Simulation summary

DFT-LDA gives monoclinic AlB3P4 (space group C2/m) a computed band gap of 0.00 eV.
HSE06 hybrid DFT gives CrSBr (space group Pmmn) (spins ferromagnetic) a computed band gap of 1.86 eV. Experiment gives CrSBr (Pmmn) an optical gap of 1.37 eV (20 K, exciton resonance from polarised reflectance).
HSE06@PBE predicts that MgZn3S4 (space group Pm) (Pm order with 33% unlike pairs) has a computed band gap of 3.57 eV. When Zn0.75Mg0.25S (alloy, P63mc) is measured, the band gap is 3.95 eV (film, 300 K, optical transmission).
PBE+D3 gives monoclinic CaSb2 (space group P21/m) a computed band gap of 0.00 eV. When CaSb2 (P21/m) is measured, the band gap is 0 eV (a metal, no gap).
r2SCAN+rVV10 predicts that hexagonal GaTlS2 (space group P-6m2) has a computed band gap of 0.71 eV. In experiments on GaTlS2 (monoclinic layered, C2/c), the band gap is 2.55 eV (10 K).
DFT (PBE) predicts that 27R-SiC (space group R3m) ([11-20] axis strained uniaxially by +1.6%) has a computed band gap of 1.84 eV. Measurements on unstrained SiC (α, P63mc) find a band gap of 3.0 eV (300 K).
HSE06 hybrid DFT gives trigonal ZrSe2 (space group P-3m1) ([1-100] axis strained uniaxially by +1%) (remark: doubtful: the step to a band edge, which was taken from another method's bands, may not hold here) a computed band gap of 0.61 eV. Experimentally, unstrained ZrSe2 (P-3m1) has a band gap of 1.2 eV.
HSEsol gives trigonal MnCl2 (space group P-3m1) (lattice fixed to that of TiCl2) a computed band gap of 3.45 eV.
BLYP gives cubic Mo4ZrSc (space group F-43m) (10 GPa) a computed band gap of 0.00 eV.
HSE06@PBE predicts that cubic PbS (space group Fm-3m) (lattice fixed to that of BaS) has a computed band gap of 1.43 eV. When unstrained PbS (phase not stated) is measured, the band gap is 0.4 eV (195 K).
mBJ predicts that orthorhombic CuAgSe (space group Cmcm) (applied [001]–[100] shear of +5.4%) has a computed band gap of 0.34 eV.
r2SCAN meta-GGA predicts that elpasolite BiNaCs2F6 (space group Fm-3m) (lattice fixed to that of Cs2NaYF6) has a computed band gap of 5.51 eV.
DFT (PBE) predicts that ZrTiTa2Si2 (space group Amm2) (at 3 GPa) has a computed band gap of 0.00 eV.
DFT (PBE) predicts that rhombohedral SnGaCo4Mn2 (space group R-3m) has a computed band gap of 0.00 eV.
HSE06@PBE predicts that trigonal ZnSiN2 (space group P3m1) ([0001] axis strained uniaxially by -1%) has a computed band gap of 2.26 eV.
DFT (PBEsol) gives Sc2BiAlO6 (space group R3) a computed band gap of 2.73 eV.